Simulation summary

Task: estimate the PET-OMAD-S (machine-learned potential) result for TiCoGa5 (P4/mmm) (-2% uniaxial strain along [001]).
Answer: average volume per atom 14.7 Å^3/atom

Q: What does GGA-PBEsol give for CoNiSi4 (R-3m) (-2% biaxial strain in the (10-10) plane)?
A: The average volume per atom is 12.4 Å^3/atom.

Q: What does CHGNet 0.3.0 (machine-learned potential) give for As1 Bi1 I1 P1 (No. 156) (under an applied pressure of 1 GPa)?
A: The average volume per atom is 28.9 Å^3/atom.

Task: estimate the PBE+D3(BJ) result for ScCl3 (R-3) (+1.5% biaxial strain in the (0001) plane).
Answer: average volume per atom 26.4 Å^3/atom
Experiment gives unstrained ScCl3 (R-3) a volume of 26.11 Å³/atom (293 K, diffraction).

Task: estimate the GFN1-xTB (tight binding) result for zinc-blende germanium carbide (No. 216) (-1% (001) biaxial strain).
Answer: average volume per atom 12.3 Å^3/atom

Q: What does GGA-PBE give for gallium(III) oxide (No. 160)?
A: The average volume per atom is 10.7 Å^3/atom.
When Ga2O3 (C2/m) is measured, the volume is 10.44 Å³/atom (273 K, diffraction).

Task: estimate the PET-OMAD-S (machine-learned potential) result for Br1 Cs1 I5 Rb1 Si1 (No. 44).
Answer: average volume per atom 38.2 Å^3/atom

Task: estimate the PET-OMat-S (machine-learned potential) result for Cs1 Ga1 O6 Re2 (No. 123) (-1% (001) biaxial strain).
Answer: average volume per atom 13.5 Å^3/atom

Q: What does r²SCAN give for sodium disulfide (No. 221)?
A: The average volume per atom is 19.2 Å^3/atom.
Measurements on NaS (R-3m) find a volume of 26.23 Å³/atom (diffraction).

Task: estimate the r²SCAN result for zinc-blende ZnSe (No. 216).
Answer: average volume per atom 22.6 Å^3/atom
Measurements on it find a volume of 22.55 Å³/atom (diffraction).

Task: estimate the GGA-PBEsol result for Fe7Ru (P-6m2).
Answer: average volume per atom 10.3 Å^3/atom

Q: What does GGA-PBEsol give for In1 O2 Ta1 (No. 166) (under an applied pressure of 15 GPa)?
A: The average volume per atom is 12.3 Å^3/atom.

Task: estimate the optB88-vdW result for NaH2N (I-4) (at 2 GPa).
Answer: average volume per atom 11.0 Å^3/atom
As measured, NaH2N (Fddd) at ambient pressure has a volume of 11.79 Å³/atom (diffraction).

Task: estimate the PET-MAD-S 1.6 (machine-learned potential) result for As2 Ga3 In1 Sb2 (No. 156).
Answer: average volume per atom 27.3 Å^3/atom

Q: What does PBE+D3(BJ) give for Cd1 O4 Sn3 (No. 25)?
A: The average volume per atom is 17.1 Å^3/atom.

Q: What does GGA-PBEsol give for As1 In2 Sb1 (No. 160)?
A: The average volume per atom is 31.4 Å^3/atom.

Q: What does LDA give for Au1 Li2 Pd1 (No. 225)?
A: The average volume per atom is 12.9 Å^3/atom.

Q: What does PW91 give for ZnSiO3 (C2/m) (-2.25% uniaxial strain along [010])?
A: The average volume per atom is 9.7 Å^3/atom.
In the lab, unstrained ZnSiO3 (C2/c) shows a volume of 11.05 Å³/atom (diffraction).

Task: estimate the GGA-PBEsol result for Ag3Cu5O4 (Cm) (+1.6% uniaxial strain along [001]).
Answer: average volume per atom 14.1 Å^3/atom

Q: What does r²SCAN give for YFe3 (R-3m)?
A: The average volume per atom is 15.7 Å^3/atom.

Q: What does GGA-PBEsol give for Be1 S2 (No. 66) (+4.5% (001) biaxial strain)?
A: The average volume per atom is 21.6 Å^3/atom.

Task: estimate the r2SCAN+D3(BJ) result for KGeI3 (Pm-3m).
Answer: average volume per atom 40.4 Å^3/atom

Task: estimate the GGA-PBEsol result for Ge1 Se1 Sn3 Te3 (No. 160) (-1% (0001) biaxial strain).
Answer: average volume per atom 29.1 Å^3/atom

Task: estimate the r²SCAN result for KI (Fm-3m).
Answer: average volume per atom 44.5 Å^3/atom
Experimentally, it has a volume of 43.78 Å³/atom (diffraction).